Computed values

Q: What does DFT-LDA give for Y<sub>3</sub>ScAl<sub>4</sub> intermetallic (space group #229) (remark: doubtful: it includes the strain energy of another functional's geometry)?
A: The formation energy is -0.43 eV/atom.

Q: What does PBEsol+SOC give for IrRh<sub>4</sub> intermetallic (space group #87)?
A: The density of states within about 0.2 eV of the Fermi level is 1.260 states/eV per atom.

Task: estimate the DFT (PBEsol) result for Fe<sub>2</sub>CuAl<sub>2</sub>Ga intermetallic (space group #139).
Answer: density of states within about 0.4 eV of the Fermi level 0.825 states/eV per atom and largest spin moment on one atom 0.083 μB

Task: estimate the AM05 result for Cr2Te3 (space group R-3).
Answer: net magnetic moment 1.21 μB/atom
In the lab, Cr2Te3 (P-31c) shows a net moment of 0.8 μB/atom (from magnetisation measurements).

Q: What does DFT-LDA give for the copper gallium fluoride CuGaF<sub>4</sub> (space group #215) (pressurized to 4 GPa)?
A: The volume is 13.2 Å³/atom.

Q: What does DFT (PBEsol) give for CaINSr (space group #166)?
A: The elastic constant C33 is 91.88 GPa, the elastic constant C44 is 27.29 GPa, the Poisson's ratio (Hill average) is 0.248, the longitudinal speed of sound in a polycrystal is 4.453 km/s, the transverse speed of sound in a polycrystal is 2.578 km/s and the elastic Debye temperature is 295.0 K.

Q: What does WC give for ZrIr<sub>6</sub>Al intermetallic (space group #123) (ε = +2% along [001], all other strain components zero)?
A: The calculated band gap is 0.00 eV.

Q: What does rev-vdW-DF2 give for Se<sub>2</sub>Te<sub>2</sub>TiZr (space group #164)?
A: The volume is 25.2 Å³/atom.

Task: estimate the N12 result for CoNiAu<sub>2</sub>Sn<sub>8</sub> intermetallic (space group #69).
Answer: density of states within about 0.4 eV of the Fermi level 0.497 states/eV per atom

Q: What does HSE06+D3 give for the hafnium zirconium palladium sulfide HfZrPdS<sub>6</sub> (space group #1)?
A: The volume is 21.0 Å³/atom.

Q: What does r2SCAN+rVV10 give for the ytterbium nickel germanide YbNi<sub>2</sub>Ge<sub>2</sub> (space group #139) (-1.5% [001] uniaxial strain)?
A: The volume is 15.6 Å³/atom.

Task: estimate the DFT (r2SCAN) result for Mo<sub>2</sub>Ru intermetallic (space group #164).
Answer: bulk modulus 280 GPa

Q: What does hybrid DFT (HSE06) give for Mg4PdRh (space group Cmmm)?
A: The density of states within about 0.2 eV of the Fermi level is 0.273 states/eV per atom.

Q: What does DFT (PBEsol) give for Ir<sub>4</sub>CuAl<sub>3</sub> intermetallic (space group #47) (pressurized to 1.5 GPa)?
A: The volume is 13.1 Å³/atom.

Task: estimate the DD-PBE0 result for CsBrF6 (space group R-3m) (+3% uniaxial strain along [0001]).
Answer: calculated smallest direct gap 7.748 eV

Q: What does r2SCAN+D3(BJ) give for C<sub>7</sub>H<sub>7</sub>ClO<sub>4</sub> (space group #2) (pressurized to 1 GPa)?
A: The volume is 9.4 Å³/atom.
Experiment gives C7H7ClO4 (P-1) at ambient pressure a volume of 10.36 Å³/atom (120 K, diffraction).

Task: estimate the hybrid DFT (HSE06) result for the barium strontium palladium telluride Ba<sub>3</sub>SrPd<sub>4</sub>Te<sub>4</sub> (space group #5) ((010) biaxial strain, ε = +0.75%).
Answer: calculated band gap 0.81 eV

Q: What does hybrid DFT (HSE06) give for ThSi2-type Si<sub>2</sub>Y (space group #141)?
A: The formation energy is -0.57 eV/atom.

Q: What does LDA+U give for SrCaFeSnO6 (space group F-43m)?
A: The net magnetic moment is 0.40 μB/atom.

Task: estimate the DFT (r2SCAN) result for Nb<sub>5</sub>Fe intermetallic (space group #12) (at the lattice parameters of Zr<sub>5</sub>Fe).
Answer: density of states within about 0.2 eV of the Fermi level 1.349 states/eV per atom, spin polarisation near the Fermi level 8.69 % and largest spin moment on one atom 2.736 μB

Task: estimate the hybrid DFT (HSE06) result for wadsleyite-type O<sub>4</sub>SiZn<sub>2</sub> ((100) biaxial strain, ε = -1.2%).
Answer: calculated smallest direct gap 4.448 eV
In experiments on unstrained O4SiZn2 (willemite, R-3), the band gap is 5.4 eV.

Q: What does TPSS give for Cd2Mn2SSe3 (space group P1) (+2.4% uniaxial strain along [001])?
A: The net magnetic moment is 0.00 μB/atom.

Q: What does SevenNet-0 (machine-learned potential) give for Cr<sub>2</sub>MoCo<sub>5</sub> intermetallic (space group #65)?
A: The formation energy is 0.02 eV/atom.

Task: estimate the SevenNet-l3i5 (machine-learned potential) result for PrAg7O12 (space group Im-3) (+2.25% uniaxial deformation along [110]).
Answer: volume 12.9 Å³/atom

Q: What does DFT-LDA give for Au<sub>2</sub>Sn<sub>3</sub>Pb intermetallic (space group #224) (remark: doubtful)?
A: The density of states within about 0.4 eV of the Fermi level is 0.583 states/eV per atom.

Task: estimate the DFT (r2SCAN) result for the sodium scandium chloride Na<sub>3</sub>ScCl<sub>6</sub> (space group #146) (at the lattice parameters of Na<sub>3</sub>LuCl<sub>6</sub>) (remark: doubtful).
Answer: hole mass (harmonic mean over directions) 5.697 m_e

Task: estimate the MACE-MPA-0 (machine-learned potential) result for Fe<sub>4</sub>MnPd<sub>2</sub>Ni intermetallic (space group #123).
Answer: bulk modulus 140 GPa

Task: estimate the mBEEF result for AlKO<sub>4</sub>Si (space group #82) (under biaxial strain of -1.5% in the (001) plane, other dimensions fixed).
Answer: onset of strong absorption (10 per μm) 7.498 eV, reflectance at 589 nm 4.111 %, refractive index at 589 nm 1.509, extinction coefficient at 589 nm 0.000, refractive index at 193 nm 1.675 and extinction coefficient at 193 nm 0.003
In the lab, unstrained AlKO4Si (kaliophilite) shows a refractive index of 1.532 (at 589 nm, single tabulated index).

Q: What does DFT (r2SCAN) give for columbite CaNb<sub>2</sub>O<sub>6</sub>?
A: The formation energy is -3.18 eV/atom.
Experiment gives CaNb2O6 (Pbcn) a formation enthalpy of -2675.2 kJ/mol (298 K).

Task: estimate the SevenNet-0 (machine-learned potential) result for TaWCo<sub>9</sub>Cu intermetallic (space group #160).
Answer: formation energy 0.00 eV/atom

Task: estimate the HSE06+D3 result for C<sub>22</sub>H<sub>24</sub>S<sub>2</sub> (space group #2) (pressurized to 1.5 GPa).
Answer: calculated band gap 3.37 eV

Task: estimate the PBEsol+DMFT result for NaFeP (space group P4/nmm).
Answer: largest lasting moment of a d shell in the paramagnet 0.228 μB, largest instantaneous moment of a d shell 1.718 μB and mass enhancement of the quasiparticles 1.384